Calculated properties

Sn2Au3Yb2 (R-3m) | r2SCAN | atomic volume 22 A^3/atom [experiment: volume 21.99 Å³/atom (294 K, diffraction)]